Calculated properties

CaSi6N8 (Imm2, #44) was studied in GGA-PBE, where its hole conductivity effective mass (directional harmonic mean) equals 1.538 m0.
Within WC, D03-ordered triiron aluminide (under 5 GPa pressure) is found to have a net spin moment of 1.39 Bohr magnetons per atom. Experiment gives Fe3Al (Fm-3m) at ambient pressure a saturation moment per atom of 1.3 μB.
Within PBE+D3(BJ), K5Sr2Sb3 (I4/mmm, #139) (remark: doubtful: it includes the strain energy of another functional's geometry) is found to have an E_f of -0.61 eV per atom.
B2 AgLi was studied in GGA-PBEsol, where its mean density of states in a window of roughly ±0.2 eV centred on EF equals 0.298 states/eV per atom and its average band velocity magnitude at EF equals 9.110 10⁵ m/s.
Within WC, AgNiF4 (Cmmm) is found to have a max. atomic spin moment ms of 1.063 μ_B.
Within GGA-PBE, K2Li2GeSe4 (Fddd, #70) is found to have a static k value of 14.0.
ordered Ta0.5Nb0.5C (P-3m1, #164) was studied in MACE-MPA-0 (machine-learned potential), where its bulk modulus equals 358 GPa.
ZrSiC2 (P3m1, #156) (-1.6% biaxial strain parallel to (0001)) was studied in GGA-PBEsol, where its mean atomic volume equals 12.8 A^3/atom.
Ti3Ru2Al3 (Pmm2, #25) was studied in GGA-PBE, where its net spin moment equals 0.07 Bohr magnetons per atom.
Within r²SCAN, trinickel tetrasulfide (Ni3S4) (Fd-3m, #227) (under uniaxial strain of -1.5% in the [111] direction) is found to have a unit-cell parameter a of 9.375 Å, a density of 4.907 g/cm^3, a mean distance to the closest neighbouring atom of 2.192 Å, a shortest S nearest-neighbour distance of 2.153 Å, a distance from sulfur to the furthest atom in its first coordination sphere of 2.273 Å and a mean transverse strain ε_trans of 0.475 %. As measured, unstrained Ni3S4 (Fd-3m) has a = 9.48 Å and a density of 4.81 g/cm³.
Within PET-OMat-S (machine-learned potential), ordered NbAs0.25P0.75 (C2, #5) (ε_biax = -3% in the (001) plane, all other strains zero) is found to have an E_strain of 44.37 meV/atom and a half-trace of the in-plane stress tensor (compression negative) of -15.40 GPa.
ordered Sc0.8In0.2N (Immm, #71) (+0.8% biaxial strain parallel to (010)) was studied in DFT-LDA, where its E_strain equals 1.990 meV/atom and its half-trace of the in-plane stress tensor (compression negative) equals 3.444 GPa.
Within HSE, ordered Si0.5Sn0.5 (R3m, #160) is found to have a computed direct band gap of 1.053 eV.
manganese(III) oxide (Mn2O3) (Cmcm, #63) was studied in GGA-PBEsol, where its E_f equals -1.49 eV per atom. When Mn2O3 (cubic, Ia-3) is measured, the formation enthalpy is -1.988 eV/atom.
Within GGA-PBE, Tl2SbBi (P4/mmm, #123) (under uniaxial strain of -1% in the [001] direction) is found to have a mean density of states in a window of roughly ±0.2 eV centred on EF of 0.479 states/eV per atom and an average band velocity magnitude at EF of 6.508 10⁵ m/s.
Pb2CoVO6 (Pmm2, #25) was studied in GGA-PBEsol, where its mean atomic volume equals 13.2 A^3/atom.
Within PET-OMat-S (machine-learned potential), HgIn2Te4 (Aem2) is found to have an E_f of -0.30 eV per atom.
LaCoP (P213) was studied in GGA-PBE, where its net spin moment equals 0.00 Bohr magnetons per atom.
ordered Ga0.75Al0.25N (Amm2, #38) (under uniaxial strain of +1% in the [010] direction) was studied in MACE-MPA-0 (machine-learned potential), where its mean atomic volume equals 11.5 A^3/atom.
NbWTa2Ge8 (Pmmm) was studied in AM05, where its mean atomic volume equals 15.7 A^3/atom.
Within PBE0@PBE, a sheet of SnPtSe4 is found to have a computed band gap Eg of 2.20 eV.
GaB5As6 (Pmm2, #25) was studied in r²SCAN, where its conduction-band effective mass equals 0.29 m0.
Within r²SCAN, ZrWO5 (I4mm, #107) is found to have a density of 4.297 g/cm^3, a mean distance to the closest neighbouring atom of 1.873 Å, a unit-cell parameter a of 5.318 Å, a c-axis length of 9.703 Å and a mean distance d_avg of the 5 nearest atoms from the Zr site of 2.028 Å.
Within DFT-LDA, CoAg2Al (P3m1, #156) is found to have a mean atomic volume of 14.2 A^3/atom.
In2Al3P2As3 (R3m, #160) (-0.5% biaxial strain parallel to (11-20)) was studied in MACE-MPA-0 (machine-learned potential), where its E_strain equals 0.510 meV/atom and its half-trace of the in-plane stress tensor (compression negative) equals -0.670 GPa.
Within r²SCAN, RuPdGe (P4/nmm) is found to have a computed band gap Eg of 0.00 eV.
alpha-tin (Fd-3m, #227) was studied in GGA-PBE, where its mean atomic volume equals 36.8 A^3/atom. As measured, Sn (Fd-3m) has a volume of 34.19 Å³/atom (diffraction).
ordered Sn0.25Ge0.75Se (Pm, #6) (+1.5% biaxial strain parallel to (001)) was studied in rev-vdW-DF2, where its distance from tin to the furthest atom in its first coordination sphere equals 2.799 Å and its strain perpendicular to the (001) plane equals -0.663 %.
Within GGA-PBE, Ba3O2Se (I4/mmm, #139) is found to have a computed direct band gap of 1.796 eV.
antifluorite sodium oxide was studied in GW (G0W0 from LDA), where its computed band gap Eg equals 4.07 eV.
An isolated sheet of ordered Ge0.5Sn0.5I2 (in-plane strain: +0.75%, biaxial) was studied in PBE+D3(BJ), where its conduction-band effective mass equals 0.26 m0.
Within PET-MAD-S 1.6 (machine-learned potential), an isolated sheet of ordered Hf0.5Zr0.5Se2 (in-plane strain: +3%, biaxial) is found to have an E_strain of 17.46 meV/atom and an average in-plane stress σ2D (+ tensile, − compressive) of 2.096 N/m.